Computed values

DFT-HSE06 gives ScInN$_{2}$ in P3m1, #156 a theoretical minimum direct band gap of 2.351 eV.

GW (G₀W₀@LDA) gives zinc-blende GaP in F-43m a theoretical minimum direct band gap of 2.672 eV. As measured, it has a smallest direct gap of 2.74 eV (gap at the Γ point).

DFT-PBEsol predicts that GaAlO$_{3}$ in R3c, #161 (under biaxial strain of +1.6% in the (0001) plane) has a theoretical minimum direct band gap of 3.365 eV. In experiments on GaAlO3 (alloy, R-3c), the band gap is 6.45 eV (film, XPS energy-loss onset).

PBE0@PBE gives In$_{2}$AlGaO$_{6}$ in R3, #146 a theoretical minimum direct band gap of 4.245 eV.